Calculated properties

| formula | symmetry | system | theory | remark | result | measured |
|---|---|---|---|---|---|---|
| In2Ga2P3Sb | Pm | - | GGA-PBEsol | - | D(E) averaged from about 0.2 eV below to about 0.2 eV above EF 0.017 states/eV per atom | - |
| Zr2VW3 | Cmmm | on the lattice of Ta2VW3 | LDA | - | D(E) averaged from about 0.2 eV below to about 0.2 eV above EF 0.964 states/eV per atom | - |
| MnSe | R-3m | +2% biaxial strain in the (0001) plane, other dimensions held | WC | - | magnetic moment 0.0 μB per atom | - |
| CsKMgSe2 | P-4m2 | at 4.5 GPa | r²SCAN | - | cell parameter a 4.634 Å; cell parameter along the c axis 6.997 Å; density 3.915 g/cm^3; average nearest-neighbor distance 2.871 Å; d_min(K–first shell) 3.241 Å; longest K–neighbour distance in the first coordination sphere 3.277 Å | - |
| ZrHfTi2O8 | P-1 | +1% biaxial strain in the (001) plane | GGA-PBE | - | mean atomic volume 12 Å^3/atom | - |
| ordered Ge0.25Si0.75O2 | P3 | - | GGA-PBE | - | electron effective mass m* 0.62 m_e | - |
| ordered Mg0.25Zn0.75O | P3m1 | +3% uniaxial strain along [0001] | r²SCAN | - | calculated lowest direct bandgap 1.627 eV | Mg0.25Zn0.75O (alloy, P63mc): band gap 3.83 eV (film, optical absorption) |
| Ag2BeSiO4 | Pc | - | GGA-PBEsol | - | density 5.933 g/cm^3; average nearest-neighbor distance 1.813 Å; cell parameter a 5.123 Å; unit cell dimension b 5.124 Å; cell parameter along the c axis 8.473 Å; angle β between the conventional lattice vectors a and c 127.1 deg | - |
| Mo2Re2SSe7 | P3m1 | at 6 GPa | r2SCAN+D3(BJ) | - | mean atomic volume 18 Å^3/atom | - |
| ordered Cd0.5Zn0.5Te | R3m | - | Stillinger-Weber (force field) | without LO-TO splitting | highest optical phonon frequency at Γ 265 cm^-1 | - |
| Sc2SeTe2 | - | freestanding sheet | GGA-PBEsol | doubtful | electron affinity (EA) 4.8 eV | - |
| hexagonal AgNiO2 | P63/mmc | - | r2SCAN+rVV10 | - | magnetic moment 0.2 μB per atom | - |
| wurtzite BeTe | - | -1.2% biaxial strain in the (0001) plane | GGA-PBE | - | total energy per atom referenced to zero strain 2.996 meV per atom; half-trace of the in-plane stress tensor (compression negative) -1.768 GPa | - |
| HfTi2N3 | I4/mmm | - | WC | - | D(E) averaged from about 0.2 eV below to about 0.2 eV above EF 0.362 states/eV per atom | - |
| ordered Sn0.1Ge0.9 | Imm2 | -3% biaxial strain in the (100) plane | GFN1-xTB (tight binding) | - | D(E) averaged from about 0.2 eV below to about 0.2 eV above EF 0.060 states/eV per atom | - |
| Na2O | Pn-3m | - | r²SCAN | - | lowest ω_opt(Γ) (< 0 if imaginary) -43.42 cm^-1 | - |